Calculations on Fe2Co3Pt3 in P-4m2, tetragonal with PBE yield a net moment of 1.54 μB per atom.

With PBEsol, we obtain for MnZnO2 in P3m1 (spins alternating (0001) planes) a net moment of 0.00 μB per atom.

With PBEsol, we obtain for CuCo2CrO4 in C2/m, monoclinic (biaxially strained by -0.5% in the (001) plane) a net moment of 0.52 μB per atom.

Calculations on B2 MnZn in Pm-3m, cubic (under biaxial strain of +1.6% in the (001) plane, other dimensions fixed) with optB88-vdW yield a net moment of 0.00 μB per atom.

Calculations on Mg2RuO4 in Cmce, orthorhombic with revPBE yield a net moment of 0.28 μB per atom.

Calculations on a freestanding sheet of Cr3S4 (lattice fixed to that of Cr3Se4) with WC yield a net moment of 1.43 μB per atom.

With PBE, we obtain for Ti2NbVO8 in Pmmm a net moment of 0.14 μB per atom.

With PBE, we obtain for Fe2CoNiB4 in Pm (-1.5% biaxial strain in the (100) plane) a net moment of 0.15 μB per atom.

Calculations on Mo3Co in Pm-3n, cubic with PBEsol yield a net moment of 0.33 μB per atom.

Calculations on CdMnTe2 in Cm, monoclinic (under uniaxial strain of -1.5% in the [010] direction) with PBEsol yield a net moment of 0.00 μB per atom.

With PBE+U, we obtain for Li3WCo4O8 in C2/m, monoclinic a net moment of 0.06 μB per atom.

Calculations on PtPd4CoSi3 in Pm, monoclinic (+2.25% shear, axes [001] and [010]) with PBEsol yield a net moment of 0.09 μB per atom.

Calculations on V2SSe3 in P3m1 (+2% biaxial strain in the (0001) plane) with PBE yield a net moment of 0.28 μB per atom.

With PBE, we obtain for VFeNiSi in I-4m2, tetragonal (pressure: 16 GPa) a net moment of 0.00 μB per atom.

With PBEsol, we obtain for rutile-type NiF2 (biaxially strained by +1.2% in the (001) plane) a net moment of 0.00 μB per atom.

With LDA, we obtain for MnFePdNi in Pmm2, orthorhombic a net moment of 1.30 μB per atom.

With PBE, we obtain for BiCrO3 in R32, rhombohedral (under uniaxial strain of -1% in the [0001] direction) a net moment of 0.60 μB per atom. Experimentally, unstrained BiCrO3 (C2/c) has a saturation moment per atom of 0.01 μB (in a saturating field, approximate weak net moment of antiferromagnet, below 120 K).

With PBEsol, we obtain for Fe6Co5Ni in Cmmm (+0.5% biaxial strain in the (001) plane) a net moment of 2.14 μB per atom.

Calculations on Ti4Cr2CN in P-3m1, trigonal with r2SCAN yield a net moment of 0.56 μB per atom.

With PW91, we obtain for LaScMn2O6 in P-3m1, trigonal a net moment of 0.80 μB per atom.

With r2SCAN, we obtain for Sr3MnO4F in Cc, monoclinic a net moment of 0.44 μB per atom.

Calculations on TiReS3Se in P3m1 with PBE (remark: doubtful: the smearing may have much effect on the result) yield a net moment of 0.00 μB per atom.

Calculations on Pt3Fe5 in P4mm (at 12 GPa) with LDA yield a net moment of 1.43 μB per atom.

With PBEsol, we obtain for FeRu in Pm-3m, cubic a net moment of 1.47 μB per atom.

Calculations on W2CoAg in Pmmm with PBE (remark: doubtful) yield a net moment of 0.17 μB per atom.

With PBEsol, we obtain for FeCd13 in C2/m, monoclinic (under uniaxial strain of -3% in the [010] direction) (remark: doubtful) a net moment of 0.14 μB per atom.

With PBE+U, we obtain for Li2FeMn3O8 in R-3m a net moment of 1.07 μB per atom.

With PBEsol, we obtain for CoF3 in Pm-3m, cubic a net moment of 0.83 μB per atom.

Calculations on a freestanding sheet of FeCl3 with PBEsol (remark: not the ground state) yield a net moment of 1.25 μB per atom.

Calculations on Cu2Co2AsSb in P4mm (-0.75% uniaxial strain along [110]) with PBEsol yield a net moment of 0.00 μB per atom.

With PBE, we obtain for L10 NiPt in P4/mmm, tetragonal (remark: doubtful) a net moment of 0.53 μB per atom. In experiments on Ni0.5Pt0.5 (alloy, Fm-3m), the saturation moment per atom is 0.22 μB (average moment per atom).

With PBE+U, we obtain for Ca3CoIrO6 in C2/c, monoclinic a net moment of 0.18 μB per atom.